PBEsol predicts that Al5PtCo2 (I4/mmm) has a calculated band gap of 0.00 eV.
HSE06 predicts that Y4SeTe5 (C2/m) (remark: doubtful) has a calculated band gap of 0.31 eV.
optB86b-vdW predicts that rhombohedral BaLi2Ga (#166) (in the BaCu2Ga lattice) has a calculated band gap of 0.00 eV.
In the lab, WSSe (P3m1) shows an optical gap of 1.89 eV (film, 1 layer, 4 K, reflectance contrast and photoluminescence). LDA+SOC gives 2H-WSSe a calculated band gap of 0.00 eV.
HSE06 gives monoclinic FrAgCu2S2 (#12) (C2/m-type order, 33% pairs of dissimilar atoms) a calculated band gap of 2.77 eV.
r²SCANh predicts that NaTaI6 (C2/m) (-1% biaxial strain in the (010) plane) has a calculated band gap of 1.75 eV.
evGW0@r²SCAN gives beta-acetonitrile (C2H3N) a calculated band gap of 11.35 eV.
HSE06 predicts that tetragonal RbNa2VO4 (#121) has a calculated band gap of 5.56 eV.
LDA predicts that Sn2Ta2O7 (C2/m) has a calculated band gap of 1.40 eV.
HSE06 predicts that rhombohedral Ba2ZnSeO6 (#166) has a calculated band gap of 3.04 eV.
HSE06 predicts that cubic CsMnBr3 (#221) has a calculated band gap of 4.02 eV.
HSE12 gives Hg5BeSe5Te (Pmm2) a calculated band gap of 0.38 eV.
HSE12s predicts that hexagonal SrPdCu4 (#187) has a calculated band gap of 0.00 eV.
HSE06+D3 predicts that C8H12S4 (P-1) (at 3 GPa) has a calculated band gap of 2.50 eV.
r2SCAN gives orthorhombic MnCoSi (Pnma) (+1% biaxial strain in the (001) plane) a calculated band gap of 0.00 eV.
HISS gives hexagonal LuV2 (#191) a calculated band gap of 0.00 eV.
HISS predicts that triclinic C8H6N2O2Se4 (#2) (under an applied pressure of 1.5 GPa) has a calculated band gap of 1.29 eV.
TPSS gives tetragonal VMo2 (#139) a calculated band gap of 0.00 eV.
HSE06+D3(BJ) predicts that triclinic TiSOCl6 (#2) (under an applied pressure of 1 GPa) has a calculated band gap of 3.59 eV.
HSE03 predicts that Al3Se2 (R-3m) has a calculated band gap of 0.00 eV.
HSE06 gives Ag2ZnSnOTe3 (Cm) a calculated band gap of 0.00 eV.
HSE06 predicts that Hf4PtSe5Te5 (P3m1) has a calculated band gap of 0.00 eV.
PBEsol predicts that Ta3Mo5 (Imm2) has a calculated band gap of 0.00 eV.
r2SCAN predicts that Hg2InGa4 (C2/m) has a calculated band gap of 0.00 eV.